According to PW91, Nb<sub>2</sub>CoAl in F-43m, #216 has a volume per atom of 15.6 Å³/atom.
At the DFT-PBE level, spinel CdY<sub>2</sub>Se<sub>4</sub> in Fd-3m, #227 shows a B<sub>0</sub> of 52 GPa.
Measurements on BaSnO3 (Pm-3m) find a volume of 13.87 Å³/atom (diffraction). According to DFT-PBE, cubic BaSnO<sub>3</sub> has a volume per atom of 14.6 Å³/atom.
At the PBE+D3(BJ) level, TaW<sub>3</sub>S<sub>2</sub>Se<sub>6</sub> in Pm, #6 (+1.5% [001] uniaxial strain, lateral dimensions fixed) shows an electronic density of states near the Fermi level (within about 0.4 eV) of 0.255 states/eV per atom, an E<sub>strain</sub> of 0.755 meV atom⁻¹ and a uniaxial stress (tension positive) of 0.973 GPa.
According to DFT-PBEsol, HfZrSi<sub>4</sub>N<sub>8</sub> in Pm, #6 has a volume per atom of 12.2 Å³/atom.
According to PET-OMAD-S+D3(BJ) (machine-learned potential), WMo2S6 in P3m1 (+2% uniaxial strain along [11-20]) has a volume per atom of 16.4 Å³/atom.
At the MACE-MPA-0 (machine-learned potential) level, Mn<sub>2</sub>Ni<sub>3</sub>Zn in P4/mmm, #123 shows a lowest zone-center optical phonon frequency (negative if imaginary) of 69.51 cm⁻¹.
According to rev-vdW-DF2, W<sub>4</sub>S<sub>7</sub>Se in P3m1, #156 (under uniaxial strain of -2% in the [11-20] direction) has a length of lattice vector a of 3.180 Å, a c-axis lattice parameter of 25.05 Å, a ρ of 7.961 g cm⁻³, a mean nearest-neighbour distance of 2.418 Å, a minimum first-shell distance around S of 2.403 Å and a longest S bond length in the first coordination shell of 2.425 Å.
At the DFT-PBE level, TiNbRu<sub>4</sub>NiAl<sub>3</sub> in Amm2, #38 shows a volume per atom of 14.2 Å³/atom.
At the DFT-PBEsol level, CdZnW<sub>2</sub>O<sub>6</sub> in R3, #146 shows an electronic density of states near the Fermi level (within about 0.2 eV) of 0.448 states/eV per atom.
At the DFT-PBE level, Cd<sub>7</sub>S<sub>5</sub>Se<sub>2</sub> in R3m, #160 (-4.5% equibiaxial strain in (0001), other strain components zero) shows a computed bandgap energy of 0.56 eV.
At the rev-vdW-DF2 level, WMoSe<sub>3</sub>Te in P3m1, #156 shows a computed minimum direct band gap of 0.900 eV.